First-principles data

Experiment gives unstrained ZnTe (F-43m) a volume of 28.22 Å³/atom (diffraction). Calculations on ZnTe (space group F-43m) (+3% biaxial strain in the (001) plane) with MACE-MPA-0 (machine-learned potential) yield a cell volume per atom of 30.5 Å³/atom.
Calculations on In5GaAs5Sb (space group P3m1, trigonal) with DFT-PBEsol yield a ΔH_f of -0.15 eV per atom.
Calculations on MgCuPBr (space group Pmm2, orthorhombic) with DFT-PBEsol yield a mean density of states in a window of roughly ±0.2 eV centred on E_F of 0.283 states/eV per atom and a mean Fermi speed of 4.267 10⁵ m/s.
Calculations on Si5Ge3 (space group P-43m, cubic) (-2.4% biaxial strain in the (111) plane) with Tersoff (force field) yield a cell volume per atom of 20.2 Å³/atom.
Measurements on NbAs (I41md) find a volume of 17.39 Å³/atom (diffraction). With CHGNet 0.3.0 (machine-learned potential), we obtain for NbAs (niobium monoarsenide) (space group I4_1md, tetragonal) a cell volume per atom of 17.9 Å³/atom.
Calculations on MgCdS2O8 (space group Amm2, orthorhombic) with DFT-PBEsol yield a cell volume per atom of 11.8 Å³/atom.
Calculations on HfZr3O8 (space group P1, triclinic) (-3% biaxial strain in the (001) plane) with DFT-PBE yield a distance from Zr to its farthest first-shell neighbor of 2.327 Å and an out-of-plane strain normal to (001) of 2.933 %.
With rev-vdW-DF2, we obtain for Sn8SSe5Te2 (space group Pm, monoclinic) an average nearest-neighbor distance at the 3-coordinate Sn site of 2.840 Å.
Calculations on Pt3Cd3Sn2 (space group Pm, monoclinic) with DFT-PBE yield a cell volume per atom of 20.8 Å³/atom.
With PET-OMat-S+D3(BJ) (machine-learned potential), we obtain for In8Se5S3 (space group Cm) a B_0 of 28 GPa.
With PW91+U, we obtain for CsMnI3 (space group P63/mmc) a calculated minimum direct band gap of 3.098 eV.
Calculations on Co2CuIn (space group P3m1, trigonal) with DFT-PBE yield a ρ_calc of 8.591 g cm⁻³, an average nearest-neighbour interatomic distance of 2.547 Å, a length of lattice vector a of 2.803 Å, a c lattice constant of 8.417 Å and an average nearest-neighbor distance at the 12-coordinate In site of 2.815 Å.
Calculations on W3MoSe4Te4 (space group Pm) (+2.4% uniaxial strain along [100]) with r²SCAN+rVV10 yield a calculated minimum direct band gap of 0.995 eV.
With HSE06@PBE, we obtain for W2Mo2S3Se5 (space group Pm, monoclinic) a calculated bandgap energy of 1.18 eV.
Calculations on Mn3BN3 (space group P4/mmm, tetragonal) with DFT-PBEsol yield a calculated bandgap energy of 0.00 eV.
In the lab, unstrained GaAs (F-43m) shows a volume of 22.59 Å³/atom (diffraction). Calculations on GaAs (gallium(III) arsenide) (-1.6% biaxial strain in the (001) plane) with PW91 yield a cell volume per atom of 23.7 Å³/atom.
Calculations on Ag2TaNbO6 (space group R-3, rhombohedral) with DFT-PBE yield an electron effective mass m* of 0.46 m_e.
With rSCAN, we obtain for Pt2Al3 (space group P-3m1) a mean density of states in a window of roughly ±0.2 eV centred on E_F of 0.164 states/eV per atom.
Calculations on Ga3Al2N2As3 (space group R3m) with DFT (r2SCAN) (remark: doubtful: it includes the strain energy of another functional's geometry) yield a ΔH_f of -0.44 eV per atom.
With DFT-PBE, we obtain for AgCu2AuSn2 (space group I4mm) a ΔH_f of 0.02 eV per atom.
With DFT-PBE, we obtain for MgCo7O8 (space group P3m1, trigonal) (remark: not the ground state) a maximum spin magnetic moment on a single atom of 2.554 Bohr magnetons.
Calculations on Ni2AgAl (space group Fm-3m, cubic) with DFT (LDA) (remark: without LO-TO splitting) yield a highest optical phonon frequency at Γ of 283 cm⁻¹.
With rev-vdW-DF2, we obtain for NbZrC2 (space group P4/mmm) a cell volume per atom of 12.1 Å³/atom.
Calculations on ZrHf3Si4 (space group Pm) with WC yield a mean density of states in a window of roughly ±0.2 eV centred on E_F of 0.233 states/eV per atom.
With r²SCAN+rVV10, we obtain for InAl4GaN6 (space group P3m1, trigonal) a cell volume per atom of 11.3 Å³/atom.
Calculations on Y2Al5N7 (space group R-3m) (on the lattice of Y2Sc5N7) with DFT-PBEsol yield an average nearest-neighbour interatomic distance of 2.264 Å and an average nearest-neighbor distance at the 6-coordinate Al site of 2.244 Å.
With PBE+D3(BJ), we obtain for SiSSe (space group P3m1, trigonal) a ΔH_f of -0.51 eV per atom.
With PET-OMat-S (machine-learned potential), we obtain for Ag3CuCo2Sn2 (space group P-4m2, tetragonal) a ΔH_f of 0.18 eV per atom.
Calculations on TaNb7C8 (space group P2/m, monoclinic) (-1% biaxial strain in the (001) plane) with DFT-PBEsol yield a length of lattice vector a of 5.396 Å, a lattice parameter b of 3.111 Å, a c lattice constant of 10.50 Å, a ρ_calc of 8.866 g cm⁻³, an average nearest-neighbour interatomic distance of 2.211 Å and a minimum first-shell coordination distance d_min of Nb of 2.212 Å.
With MACE-MPA-0 (machine-learned potential), we obtain for Ag2Cu3NiSn2 (space group R3m) a ΔH_f of 0.08 eV per atom.
With DFT (r2SCAN), we obtain for Ru2Rh (space group C2/c, monoclinic) a length of lattice vector a of 8.119 Å, a lattice parameter b of 4.691 Å, a c lattice constant of 5.076 Å, a ρ_calc of 12.42 g cm⁻³, an average nearest-neighbour interatomic distance of 2.647 Å and a conventional unit-cell parameter β of 122.4 degrees.
With DFT (r2SCAN), we obtain for Rb6ClBr5 (space group C2/m, monoclinic) (+0.5% biaxial strain in the (100) plane) (remark: doubtful) a hole effective mass (harmonic mean over directions) of 1.236 m_e.